First-principles data

LDA run on kochkarite (Bi4PbTe7), Pb_Te⁰ (site 4 of 4), 36-atom cell, from the pure elements (remark: doubtful: it includes the strain energy of another functional's geometry) finished: E_f = 1.8 eV
rev-vdW-DF2 run on NiPdCoFe3 (space group Amm2) finished: density of states within about 0.2 eV of the Fermi energy = 0.870 states/eV per atom, spin polarization around the Fermi energy = -50.75 %, maximum site-projected spin moment = 2.726 μ_B
LDA run on Zn2SeTe (space group R3m), (11-20) surface, 4.2 Å film finished: E_vac − E_VBM = 5.6 eV
PBEsol run on Co2Pd(10-10) surface (space group P63/mmc), 14.5 Å film finished: density of states within about 0.2 eV of the Fermi energy = 1.307 states/eV per atom, spin polarization around the Fermi energy = -76.33 %, maximum site-projected spin moment = 2.038 μ_B
rev-vdW-DF2 run on TiZrHf2N4Br4 (space group Fmm2) (remark: doubtful) finished: hole effective mass (harmonic mean over directions) = 0.564 m₀
r2SCAN run on MnP-type RhGe finished: lattice constant a = 5.654 Å, lattice parameter b = 3.331 Å, length of lattice vector c = 6.417 Å [lab value: a = 5.7, b = 3.25, c = 6.48 Å (diffraction, on the paper's own axes)]
PBEsol run on AlCrNbC(11-20) surface (space group P-6m2), 6.0 Å film finished: magnetic moment = 0.3 μB per atom
PBEsol run on Al8Cu4Y (space group Immm), Y_Al⁰ (14-fold site), 26-atom cell finished: average outward displacement of the defect's nearest neighbors = 0.058 Å, maximum host-atom displacement = 0.175 Å